Simulation summary

tetragonal SnSi4C5 [I-4, no. 82]; PET-OMat-S (machine-learned potential); lowest optical phonon frequency at Γ (imaginary shown as negative): 222.8 cm^-1
tetragonal W-Mo compound W4Mo3 [I4mm, no. 107]; MACE-MPA-0 (machine-learned potential) (remark: without LO-TO splitting); maximum zone-center phonon frequency (no LO-TO splitting): 207 cm^-1
CaMnIrP2 [I-4m2], on the lattice of CaMnCoP2; PBEsol; DOS within ~0.2 eV of EF: 0.565 states/eV per atom
monoclinic hafnium zirconium nitride (HfZrN2) [C2/m, no. 12]; PBEsol; DOS within ~0.4 eV of EF: 0.351 states/eV per atom
Al4NPAs2 [Cm]; MACE-MPA-0 (machine-learned potential); lowest optical phonon frequency at Γ (imaginary shown as negative): 84.03 cm^-1
monoclinic Zn4S3Se [Pm, no. 6]; PBEsol; lowest optical phonon frequency at Γ (imaginary shown as negative): 56.55 cm^-1; average ε∞: 6.303; directionally averaged long-wavelength refractive index: 2.510
orthorhombic Pb2OFCl [Cmme, no. 67]; SevenNet-l3i5 (machine-learned potential); mean atomic volume: 22 Å^3/atom [observed: volume = 20.66 Å³/atom (diffraction)]
TaS2, sheet; PW91; electron work function: 6.0 eV
rhombohedral InBSb2 [R3, no. 146]; r2SCAN+D3(BJ) (remark: doubtful: it includes the strain energy of another functional's geometry); formation energy from the elements: 0.3 eV/atom
hcp osmium, +0.75% (0001) biaxial strain; PBEsol; unit-cell parameter a: 2.750 Å; cell parameter along the c axis: 4.293 Å; calculated density: 22.47 g/cm^3; ⟨dNN⟩: 2.670 Å; distance from osmium to the closest atom in its first coordination shell: 2.670 Å; first-shell Os bond distance (max.): 2.750 Å [observed: unstrained Os (hcp, P63/mmc): density = 22.57 g/cm³ (293 K); unstrained Os (hexagonal, P63/mmc): a = 2.74 Å]
monoclinic V2O5 (vanadia) [C2/c, no. 15], at the lattice parameters of Nb2O5; PBE; ⟨dNN⟩: 1.671 Å; average of the 6 shortest interatomic distances from the V site: 2.113 Å
orthorhombic GaIn3AsSb3 [Amm2, no. 38]; r2SCAN; mean atomic volume: 32 Å^3/atom
tetragonal GeSn4S2Te3 [I4mm, no. 107], P = 1.5 GPa; PBEsol; mean atomic volume: 27 Å^3/atom
rhombohedral scandium bismuth iron oxide (ScBiFe2O6) [R3, no. 146]; HSE06; theoretical lowest direct band-gap energy E_dir: 3.008 eV; maximum local spin moment: 4.136 Bohr magnetons
trigonal LN; PBE (remark: without LO-TO splitting); maximum zone-center phonon frequency (no LO-TO splitting): 858 cm^-1 [observed: LiNbO3 (R-3): highest zone-centre phonon = 738 cm⁻¹ (powder, Raman scattering)]
monoclinic Pb6S5Se [P2/m, no. 10]; PBEsol (remark: doubtful: the gap is so narrow that the bands may be inverted); hole effective mass mh* harmonically averaged over directions: 0.108 m_0